First-principles data

At the DFT-PBEsol level, Si4Ge3Sn (Pmm2) (+4.5% biaxial strain in the (010) plane) shows a volume per atom of 24 A^3/atom.

At the DFT-PBEsol level, Pt3Ni4 (Immm) (spins ferromagnetic) shows a volume per atom of 13 A^3/atom.

At the DFT-r2SCAN level, AuLaOS (Cmme) shows a volume per atom of 19 A^3/atom.

At the r2SCAN+D3(BJ) level, C6H16Al2Cl4N2 (P-1) shows a volume per atom of 11 A^3/atom.

In experiments on Zn2SiO4 (R-3), the volume is 12.46 Å³/atom (diffraction). According to MACE-MPA-0 (machine-learned potential), Zn2SiO4 (I4/mmm) has a volume per atom of 9 A^3/atom.

At the DFT-r2SCAN level, Pb2Ga4Ba3 (C2/m) shows a volume per atom of 32 A^3/atom.

According to Stillinger-Weber (force field), Hg2Zn3S4Te (Imm2) (-1.6% biaxial strain in the (001) plane) has a volume per atom of 23 A^3/atom.

At the DFT-HSE06 level, Cd3PbSeTe3 (Pmm2) (-0.5% biaxial strain in the (001) plane) shows a volume per atom of 36 A^3/atom.

As measured, C6H4ClNO2 (P1) has a volume of 11.08 Å³/atom (90 K, diffraction). According to PET-OMat-S+D3(BJ) (machine-learned potential), C6H4ClNO2 (P1) has a volume per atom of 11 A^3/atom.

According to DFT-PBEsol, Hf3Si3N8 (C2) has a volume per atom of 12 A^3/atom.

At the DFT-r2SCAN level, AlGa4AsSb4 (Imm2) shows a volume per atom of 28 A^3/atom.

According to HISS, Bi2Sc4PSe (P4/mmm) has a volume per atom of 23 A^3/atom.